CuIn3 (Immm) by DFT-PBEsol (remark: doubtful) -> average Fermi velocity 10.75 10⁵ m/s
B2 IrAl by vdW-DF-C09 -> average Fermi velocity 4.417 10⁵ m/s
L10 NiCu (P4/mmm), -0.5% uniaxial strain along [110] by optB88-vdW -> average Fermi velocity 2.797 10⁵ m/s, strain-induced change in total energy 0.067 meV per atom, uniaxial stress (tension positive) -0.437 GPa
B2 ZrRu by DFT-PBE (remark: doubtful) -> average Fermi velocity 6.003 10⁵ m/s
GaZn (P-6m2, no. 187), at the lattice parameters of CdZn by DFT-PBEsol (remark: doubtful) -> average Fermi velocity 14.27 10⁵ m/s
GaAl3 (Cmmm, no. 65) by WC (remark: doubtful) -> average Fermi velocity 11.33 10⁵ m/s
V2MoRu (Fm-3m), at 6 GPa by WC (remark: doubtful) -> average Fermi velocity 3.175 10⁵ m/s
BaPb (Cmcm, no. 63) by DFT-PBE (remark: doubtful) -> average Fermi velocity 3.589 10⁵ m/s
AlCu3 (Pmm2, no. 25) by RPBE (remark: doubtful) -> average Fermi velocity 9.240 10⁵ m/s
alpha-MnTe (P63/mmc), -2% biaxial strain in the (0001) plane by DFT-PBEsol -> average Fermi velocity 3.297 10⁵ m/s, highest spin magnetic moment among all atomic sites 3.971 μ_B [measured: MnTe (P63/mmc): ordered moment = 4.62 μB (for Mn, at 2 K, by neutron diffraction, on a single crystal)]
TiWN2 (P-6m2), +2% biaxial strain in the (0001) plane by DFT-PBEsol -> average Fermi velocity 2.837 10⁵ m/s, strain-induced change in total energy 16.44 meV per atom, mean in-plane normal stress in the tension-positive convention 13.43 GPa
AuIn (Pm-3m, no. 221) by DFT-PBE (remark: doubtful) -> average Fermi velocity 10.09 10⁵ m/s